| Crystal | Space group | Case | Functional | Remark | Result | observed |
|---|---|---|---|---|---|---|
| fluorite CdF2 | Fm-3m | - | PET-OMAD-S+D3(BJ) (machine-learned potential) | - | mean lattice thermal conductivity at 300 K 4.280 W/(m K); mean lattice thermal conductivity at 300 K with a single isotope of each element 4.292 W/(m K) | thermal conductivity 4.4 W/(m K) (300 K, steady-state longitudinal heat flow) |
| GaAlN2 | R3m | - | PET-OMAD-S (machine-learned potential) | - | mean lattice thermal conductivity at 300 K 103.0 W/(m K); lattice thermal conductivity across the c axis at 300 K 128.2 W/(m K); mean lattice thermal conductivity at 300 K with a single isotope of each element 111.0 W/(m K) | - |
| B1 SrTe | - | ε_biax = +1.6% in the (001) plane | PET-OMat-S (machine-learned potential) | - | mean lattice thermal conductivity at 300 K 6.373 W/(m K); lattice thermal conductivity across the c axis at 300 K 5.868 W/(m K); lattice thermal conductivity along the c axis at 300 K 7.384 W/(m K); mean lattice thermal conductivity at 300 K with a single isotope of each element 6.550 W/(m K) | - |
| half-Heusler ScNiSb | F-43m | +1% biaxial strain in the (111) plane | PET-OMat-S (machine-learned potential) | - | mean lattice thermal conductivity at 300 K 10.93 W/(m K); lattice thermal conductivity across the c axis at 300 K 10.62 W/(m K); lattice thermal conductivity along the c axis at 300 K 11.54 W/(m K); mean lattice thermal conductivity at 300 K with a single isotope of each element 11.23 W/(m K) | unstrained ScNiSb (F-43m): thermal conductivity 8.1 W/(m K) (295 K, measured total) |
| B3 AlP | - | uniaxial strain ε = -2% along [001] | PET-OMAD-S (machine-learned potential) | - | mean lattice thermal conductivity at 300 K 85.79 W/(m K); lattice thermal conductivity across the c axis at 300 K 87.27 W/(m K); lattice thermal conductivity along the c axis at 300 K 82.82 W/(m K); mean lattice thermal conductivity at 300 K with a single isotope of each element 85.79 W/(m K) | unstrained AlP (zincblende, F-43m): thermal conductivity 90 W/(m K) (298 K) |
| B3NP2 | Imm2 | - | PET-OMat-S (machine-learned potential) | doubtful | mean lattice thermal conductivity at 300 K 103.8 W/(m K); mean lattice thermal conductivity at 300 K with a single isotope of each element 109.0 W/(m K) | - |
| GaAl2As3 | P3m1 | - | PET-OMAD-S (machine-learned potential) | - | mean lattice thermal conductivity at 300 K 34.36 W/(m K); lattice thermal conductivity across the c axis at 300 K 36.45 W/(m K); lattice thermal conductivity along the c axis at 300 K 30.18 W/(m K); mean lattice thermal conductivity at 300 K with a single isotope of each element 34.67 W/(m K) | - |
| CsNaS | P4/nmm | at a pressure of 1 GPa | PET-MAD-S 1.6 (machine-learned potential) | - | mean lattice thermal conductivity at 300 K 2.038 W/(m K); lattice thermal conductivity across the c axis at 300 K 2.191 W/(m K); lattice thermal conductivity along the c axis at 300 K 1.733 W/(m K); mean lattice thermal conductivity at 300 K with a single isotope of each element 2.040 W/(m K) | - |